Compound, Symmetry, Case, experimental value, Method, Remark, Result
VSi2, Fm-3m, -, "VSi2 (hexagonal, P6222): formation enthalpy = -122.2 kJ/mol (298 K)", DFT-LDA, doubtful: it includes the strain energy of another functional's geometry, E_form 0.20 eV atom⁻¹
NaTl2NbSe4, I-42m, -, -, r²SCAN, -, cell volume per atom 29.7 Å³ per atom
ZrNb, Pm-3m, -, -, RPA@r2SCAN, -, E_form 0.14 eV atom⁻¹
Be2ZnSSe2, Cmc2_1, -, -, PBE0, -, calculated bandgap energy 4.86 eV
Co2ZnSn, Fm-3m, "under biaxial strain of +2.4% in the (110) plane, other dimensions fixed", -, r²SCAN, -, calculated bandgap energy 0.00 eV
Mg4HgS2Se3, R3m, -, -, PET-OMAD-S (machine-learned potential), -, elastic stiffness constant C44 12.76 GPa; ν_H 0.373; aggregate compressional wave velocity V_P 4.169 km/s; polycrystalline shear wave velocity 1.874 km/s; Θ_D (elastic) 214.7 K
InCoF6, R-3, -, -, GGA-PBEsol, -, DOS within ~0.2 eV of E_F 0.770 states/eV per atom; spin polarization near E_F -100 %; Hill shear modulus 26.33 GPa; Hill-averaged Young's modulus 57.80 GPa; elastic stiffness constant C11 50.33 GPa; elastic stiffness constant C12 -10.41 GPa
wurtzite CdSe, -, (10-10)-plane biaxial strain: -1%, unstrained CdSe (P63mc): volume = 28.05 Å³/atom (diffraction), PET-OMat-S (machine-learned potential), -, cell volume per atom 29.6 Å³ per atom
Ba2ZrGeO6, Fm-3m, -, -, HSE, -, calculated E_g (direct) 5.731 eV
Y2ZnGeN4, I-4, -, -, DFT-LDA, -, elastic stiffness constant C13 134.1 GPa; elastic stiffness constant C33 142.7 GPa; elastic stiffness constant C44 70.64 GPa; ν_H 0.385; aggregate compressional wave velocity V_P 5.872 km/s; polycrystalline shear wave velocity 2.539 km/s
MgLaNO, Pmc21, -, -, BEEF-vdW, -, cell volume per atom 16.9 Å³ per atom
Ti2NbAl3, P-6m2, -, -, GGA-PBEsol, -, cell volume per atom 16.5 Å³ per atom